## KLiMgO2 (space group #12)
HSE06 results
volume: 13.0 Å³ per atom

## Cs2TeN2 (space group #166)
HSE06 results
volume: 37.3 Å³ per atom

## MgAg2SnS4 (space group #111)
mBEEF results
volume: 24.2 Å³ per atom

## 3R-YCuO2
SCAN+rVV10 results
volume: 15.2 Å³ per atom

## TiNbSi4C6 (space group #25)
LDA results
volume: 11.2 Å³ per atom

## Cs3RbSe2 (space group P-4m2), at 0.5 GPa
r²SCAN+D3(BJ)-ATM results
volume: 46.1 Å³ per atom

## clausthalite (PbSe)
PBEsol results
volume: 28.3 Å³ per atom
experiment: volume = 28.71 Å³/atom (diffraction)

## Cs2SeI4 (space group I4/mmm), +3% biaxial strain in the (001) plane
PET-OMAD-S+D3(BJ) (machine-learned potential) results
volume: 45.8 Å³ per atom

## Hf3Zn2Ga (space group #123)
PBEsol results
volume: 17.4 Å³ per atom

## YSeH (space group P63/mmc)
PET-OMat-S (machine-learned potential) results
volume: 16.8 Å³ per atom

## Cr4Zn (space group #87)
MACE-MPA-0 (machine-learned potential) results
volume: 12.3 Å³ per atom

## AgRhS2 (space group #166)
HSE06 results
volume: 19.3 Å³ per atom

## MoW3N4 (space group #38)
PET-OMAD-S (machine-learned potential) results
volume: 10.1 Å³ per atom

## W4ZnGeC2 (space group #187)
PBEsol results
volume: 13.0 Å³ per atom

## B3N2As (space group #156), pressure: 2 GPa
LAK results
volume: 8.4 Å³ per atom

## AgZn2GaO4 (space group #121)
vdW-DF-cx results
volume: 12.7 Å³ per atom

## KCaBN2 (space group #119)
LDA results
volume: 19.5 Å³ per atom

## Mg3Zn2S3Se2 (space group #8)
BLYP results
volume: 24.8 Å³ per atom

## Ga2Al2N3P (space group #35), (001) plane strained biaxially by +1%
PET-MAD-S 1.6 (machine-learned potential) results
volume: 13.1 Å³ per atom

## In2Ga2AlSb5 (space group #44)
PBEsol results
volume: 31.0 Å³ per atom

## Ta3RhPt2 (space group P4/mmm)
TM results
volume: 15.8 Å³ per atom

## Mo4Ag (space group #2)
PBEsol results
volume: 15.6 Å³ per atom

## Li2ClBr (space group #115), pressure: 2 GPa
PBEsol results
volume: 20.6 Å³ per atom

## RbAg5 (space group P6/mmm)
BEEF-vdW results
volume: 24.6 Å³ per atom

## GaAl2As3 (space group #36)
GFN1-xTB (tight binding) results
volume: 22.4 Å³ per atom

## HfMo2VC4 (space group #139)
PET-MAD-S 1.6 (machine-learned potential) results
volume: 10.4 Å³ per atom

## Mg4ZnS3Se2 (space group #160)
TM results
volume: 23.1 Å³ per atom

## MgPt5 (space group Cmmm), +1.5% uniaxial strain along [100]
PET-OMAD-S (machine-learned potential) results
volume: 15.0 Å³ per atom

## Co4Ni4AsP3 (space group #107)
HSE06 results
volume: 11.1 Å³ per atom

## In4GaAl3P8 (space group #119)
PBEsol results
volume: 22.7 Å³ per atom

## Mg4ZnSe5 (space group R3m), at 3 GPa
mBEEF results
remark: doubtful: the cell isn't fully relaxed
volume: 24.3 Å³ per atom

## Ba3InO (space group Pm-3m), +3% biaxial strain in the (001) plane
PBEsol results
volume: 32.8 Å³ per atom